* rutile WO2 in P42/mnm, -1.2% biaxial strain in the (001) plane: PBEsol density of states within about 0.2 eV of the Fermi level 0.263 states/eV per atom, energy relative to the unstrained cell 7.293 meV/atom, mean in-plane stress, positive in tension -8.476 GPa
* orthorhombic ZrHfSiGe in Pmm2: PBE density of states within about 0.2 eV of the Fermi level 0.372 states/eV per atom
* rhombohedral La2TiFeO6 in R-3, +1% biaxial strain in the (0001) plane: PBE density of states within about 0.2 eV of the Fermi level 0.272 states/eV per atom, spin polarisation near the Fermi level -100 %, largest spin moment on one atom 3.374 μB
* delta-WN, +1.6% biaxial strain in the (0001) plane: r2SCAN density of states within about 0.2 eV of the Fermi level 0.502 states/eV per atom, mean Fermi velocity 7.026 10⁵ m/s
* hexagonal Li2PbSi in P63/mmc, at 1 GPa: PBE (remark: doubtful) density of states within about 0.2 eV of the Fermi level 0.361 states/eV per atom
* tetragonal SrFeO2 in P4/mmm: r²SCAN+rVV10 density of states within about 0.2 eV of the Fermi level 0.287 states/eV per atom, mean Fermi velocity 3.075 10⁵ m/s, spin polarisation near the Fermi level -62.64 %, largest spin moment on one atom 3.383 μB; vs lab value: ordered moment = 3.6 μB (for Fe, 10 K, neutron powder diffraction)
* tetragonal NaNdBiI in P4/mmm: PBE (remark: doubtful: the run may have ended in a false, metastable or unconverged electronic or spin state) density of states within about 0.2 eV of the Fermi level 4.346 states/eV per atom, mean Fermi velocity 0.367 10⁵ m/s, spin polarisation near the Fermi level 96.73 %, largest spin moment on one atom 3.137 μB
* Cd in Fm-3m: PBE+SOC density of states within about 0.2 eV of the Fermi level 0.366 states/eV per atom, shear modulus (Hill average) 5.70 GPa, Young's modulus (Hill average) 16.45 GPa, elastic constant C11 70.93 GPa, elastic constant C12 38.41 GPa, elastic constant C44 2.30 GPa; vs lab value: Cd (P63/mmc): shear modulus = 24.8 GPa (single crystal, maximum over crystal directions); Cd (hexagonal, P63/mmc): Young's modulus = 55.2 GPa
* MgCu2 Laves phase, -1.5% biaxial strain in the (111) plane: PBE density of states within about 0.2 eV of the Fermi level 0.407 states/eV per atom
* rhombohedral ZrNbCN in R3m, +3% uniaxial strain along [11-20], other dimensions held: PBEsol density of states within about 0.2 eV of the Fermi level 0.344 states/eV per atom, mean Fermi velocity 6.490 10⁵ m/s, energy relative to the unstrained cell 15.37 meV/atom, uniaxial stress, positive in tension 14.12 GPa
* trigonal MgSiSb2 in P3m1: AM05 density of states within about 0.2 eV of the Fermi level 0.414 states/eV per atom, mean Fermi velocity 3.103 10⁵ m/s
* orthorhombic CoPdGeSi in Pmn21: PBEsol density of states within about 0.2 eV of the Fermi level 0.341 states/eV per atom
* AlB2-type NbB2: r2SCAN density of states within about 0.2 eV of the Fermi level 0.334 states/eV per atom, mean Fermi velocity 8.441 10⁵ m/s
* tetragonal CoNiAl2 in P4/mmm: PBE density of states within about 0.2 eV of the Fermi level 0.513 states/eV per atom, mean Fermi velocity 4.358 10⁵ m/s, spin polarisation near the Fermi level -6.42 %, largest spin moment on one atom 0.613 μB
* orthorhombic ordered Ga0.125Al0.875 in Cmmm, -3% uniaxial strain along [010]: PBEsol density of states within about 0.2 eV of the Fermi level 0.409 states/eV per atom
* NbTaC2 in P4/mmm: r2SCAN density of states within about 0.2 eV of the Fermi level 0.321 states/eV per atom, mean Fermi velocity 9.045 10⁵ m/s, shear modulus (Hill average) 225.3 GPa, Young's modulus (Hill average) 549.1 GPa, elastic constant C11 614.4 GPa, elastic constant C12 222.3 GPa
* monoclinic W3Ge2Si4 in Cm, at 8 GPa: PBEsol density of states within about 0.2 eV of the Fermi level 0.107 states/eV per atom
* rock-salt EuS, -1.6% uniaxial strain along [111]: PBE (remark: doubtful) density of states within about 0.2 eV of the Fermi level 0.729 states/eV per atom, spin polarisation near the Fermi level 82.75 %
* delta-NbN: SCAN density of states within about 0.2 eV of the Fermi level 0.496 states/eV per atom
* trigonal Ge2VSbTe5 in P3m1: r²SCAN+rVV10 density of states within about 0.2 eV of the Fermi level 0.393 states/eV per atom, spin polarisation near the Fermi level 84.62 %, largest spin moment on one atom 2.316 μB
* CoNi2CuAl4 in Pmmm, +1.5% uniaxial strain along [001], other dimensions held: PBEsol density of states within about 0.2 eV of the Fermi level 0.474 states/eV per atom
* SnGe in F-43m, at 1 GPa: r²SCAN+rVV10 density of states within about 0.2 eV of the Fermi level 0.010 states/eV per atom
* trigonal SnGeSi in P3m1, -2% uniaxial strain along [11-20]: PBE+D3(BJ) density of states within about 0.2 eV of the Fermi level 0.042 states/eV per atom, energy relative to the unstrained cell 3.046 meV/atom, uniaxial stress, positive in tension -1.894 GPa
* orthorhombic Hf4Ta3 in Imm2, at 6 GPa: LDA density of states within about 0.2 eV of the Fermi level 1.231 states/eV per atom
* trigonal LiTi3S6 in P-3m1: PBE+D3(BJ) density of states within about 0.2 eV of the Fermi level 0.359 states/eV per atom
* rhombohedral PdAu in R-3m, +1% biaxial strain in the (0001) plane: PW91 density of states within about 0.2 eV of the Fermi level 0.632 states/eV per atom, mean Fermi velocity 5.116 10⁵ m/s
* AuMg4As3 in P-6m2: LDA density of states within about 0.2 eV of the Fermi level 0.297 states/eV per atom
* orthorhombic Sn2PbSi5 in Cmm2, -2% biaxial strain in the (001) plane: PBEsol density of states within about 0.2 eV of the Fermi level 0.124 states/eV per atom, energy relative to the unstrained cell 6.712 meV/atom, mean in-plane stress, positive in tension -2.058 GPa
* MoVTe4, 2D sheet: WC density of states within about 0.2 eV of the Fermi level 0.735 states/eV per atom
* cubic Nb3Au in Pm-3n, on the lattice of Nb3Rh: PBE density of states within about 0.2 eV of the Fermi level 1.384 states/eV per atom
* orthorhombic ordered MnP0.5As0.5 in Pmc21: PBE density of states within about 0.2 eV of the Fermi level 0.524 states/eV per atom, spin polarisation near the Fermi level -51.30 %, largest spin moment on one atom 1.707 μB
* hexagonal LaPd2Si3 in P6/mmm, on the lattice of LaPd2Ga3: r2SCAN density of states within about 0.2 eV of the Fermi level 0.388 states/eV per atom